CoInNi (space group P3m1, no. 156)
functional: rSCAN
volume: 14.6 Å³/atom

B2 AuY (space group Pm-3m)
functional: DFT (PBEsol)
volume: 22.3 Å³/atom
measured: volume = 22.54 Å³/atom (diffraction)

LaRhPb3 (space group I4mm, no. 107)
functional: DFT (PBEsol)
resistivity times mean free path, ρλ (along c): 25.46 10⁻¹⁶ Ω m²

lead(IV) bromide (space group P-43m, no. 215)
functional: rev-vdW-DF2
computed band gap: 0.18 eV

Li4MnCo3O8 (space group R-3m, no. 166), -2% biaxial strain in the (0001) plane
functional: PET-OMat-S (machine-learned potential)
volume: 8.1 Å³/atom

YFe2CoH6 (space group Amm2)
functional: DFT (PBEsol)
net moment: 0.31 μB/atom

Li3Cl2Br (space group P-6m2, no. 187)
functional: PBE+D3(BJ)
mean electron mass: 0.48 m_e

ordered Ga0.5Al0.5Sb (space group P-4m2, no. 115)
functional: DFT (PBEsol)
volume: 28.8 Å³/atom

CoZrH3 (space group Cmcm), no spin
functional: vdW-DF2
volume: 8.5 Å³/atom

YLuO3 (space group P3m1), +3% biaxial strain in the (0001) plane, other dimensions held
functional: LAK
mean electron mass: 0.43 m_e

Ni3Cu3Sn2 (space group Pm, no. 6), -1% uniaxial strain along [100]
functional: DFT (PBE)
volume: 13.7 Å³/atom

MgGa2GeN4 (space group I-4, no. 82), -1.5% biaxial strain in the (110) plane
functional: DFT (PBEsol)
volume: 11.3 Å³/atom

hafnium germanate (space group P-4m2, no. 115)
functional: r2SCAN meta-GGA
remark: doubtful
hole mass (harmonic mean over directions): 1.677 m_e

Sn2ZrTiO6 (space group Pmm2, no. 25), +2% uniaxial strain along [001]
functional: DFT (PBE)
remark: doubtful
hole mass (harmonic mean over directions): 0.567 m_e

ordered W0.75Mo0.25Se2 (space group Imm2, no. 44), -2.25% biaxial strain in the (010) plane
functional: PET-MAD-S 1.6+D3(BJ) (machine-learned potential)
volume: 20.0 Å³/atom

HfTiN2 (space group Pmmn), +3% biaxial strain in the (001) plane
functional: DFT (PBEsol)
volume: 10.8 Å³/atom

Co6Cu (space group R-3m, no. 166), -2% biaxial strain in the (0001) plane
functional: CHGNet 0.3.0 (machine-learned potential)
energy relative to the unstrained cell: 8.124 meV/atom
mean in-plane stress, positive in tension: -5.956 GPa

silver aluminum oxide (space group R3m, no. 160), at 4.5 GPa
functional: DFT (PBE)
volume: 10.8 Å³/atom
measured: AgAlO2 (P63/mmc) at ambient pressure: volume = 11.09 Å³/atom (diffraction)

MgHgZn2Te4 (space group P-4m2, no. 115), -1.5% uniaxial strain along [100]
functional: PET-OMat-S (machine-learned potential)
lowest optical phonon at the zone centre (negative if imaginary): 28.73 cm⁻¹

tungsten disulphide, sheet
functional: DFT (PBE)
lattice constant a: 3.187 Å
mean distance to the nearest neighbour: 2.420 Å
height between the outermost atoms: 3.143 Å
shortest distance from S to its first shell of neighbours: 2.420 Å
longest distance from S to its first shell of neighbours: 2.420 Å

KMnP2S7 (space group C2, no. 5)
functional: DFT-LDA
remark: doubtful: it includes the strain energy of another functional's geometry
energy of formation: -0.60 eV/atom

Na6ZnSn2 (space group C2/m, no. 12), +1.2% biaxial strain in the (010) plane
functional: PET-OMat-S (machine-learned potential)
volume: 29.5 Å³/atom
measured: unstrained Na6ZnSn2 (C2/m): volume = 28.26 Å³/atom (293 K, diffraction)

ZrTiGe2Si2 (space group F222, no. 22)
functional: DFT (PBE)
energy of formation: -0.48 eV/atom

ordered Sn0.25Ge0.75O2 (space group C2/m, no. 12), +1% biaxial strain in the (001) plane, other dimensions held
functional: SevenNet-0 (machine-learned potential)
energy relative to the unstrained cell: 2.998 meV/atom
mean in-plane stress, positive in tension: 4.523 GPa